Compound & Symmetry & Case & lab value & Functional & Remark & Volume [Å³ per atom] \\
\hline
AgAu$_{2}$Pd$_{2}$Zn$_{2}$ & C2/m, No. 12 & - & - & DFT-PBEsol & - & 15 \\
NbRh & P4/mmm & - & volume = 15.38 Å³/atom (diffraction) & TM & - & 16 \\
AlNa$_{2}$NiO$_{4}$ & P2/m, No. 10 & - & - & DFT-PBEsol & not the ground state & 10 \\
BaIn$_{3}$Mg & I-4m2, No. 119 & -0.75% uniaxial strain along [100] & - & DFT-PBEsol & - & 28 \\
ordered Cu$_{2}$Te$_{0.5}$Se$_{2.5}$ & I4/m, No. 87 & - & - & DFT-PBEsol & - & 18 \\
Co$_{8}$Cu & I4/mmm, No. 139 & - & - & PET-OMat-S (machine-learned potential) & - & 11 \\
CoNbSe$_{2}$ & P-4m2, No. 115 & +2.4% biaxial strain in the (001) plane & - & vdW-DF-cx & - & 21 \\
Be$_{3}$CdS$_{7}$Zn$_{3}$ & R3m, No. 160 & - & - & DFT-PBEsol & - & 18 \\
LaO$_{6}$Sc$_{3}$ & Imm2, No. 44 & -0.5% biaxial strain in the (010) plane & - & SevenNet-0+D3(BJ) (machine-learned potential) & - & 12 \\
NbO$_{9}$TaZn$_{4}$ & P3c1, No. 158 & - & - & DFT-PBEsol & - & 11 \\
L10 CoPt & - & -0.75% biaxial strain in the (001) plane & unstrained CoPt (P4/mmm): volume = 13.34 Å³/atom (diffraction) & HSE03 & - & 14 \\
NOZr$_{4}$ & I4$_{1}$md, No. 109 & -3% uniaxial strain along [001] & - & DFT-r2SCAN & - & 16 \\
C$_{2}$N$_{4}$O$_{4}$S$_{3}$ & C2/c, No. 15 & at 3 GPa & C2N4O4S3 (C2/c) at ambient pressure: volume = 15.61 Å³/atom (293 K, diffraction) & HSE06+D3 & - & 13 \\
La2Pt & Pnma & - & - & DFT-PBEsol & - & 27 \\
MnNb$_{7}$ & I4/mmm, No. 139 & - & - & HSEsol & - & 17 \\
BeMg$_{2}$Te$_{5}$Zn$_{2}$ & I-4m2, No. 119 & - & - & DFT-r2SCAN & - & 29 \\